compound; space group; case; measured; functional; calculated smallest direct gap [eV]
MgZnO2; I-42d; -; MgZnO2 (alloy, P63mc): band gap 4.5 eV (film); DFT-r2SCAN; 2.568
AsNS2F6; C2/m; at p = 1 GPa; -; HISS; 3.532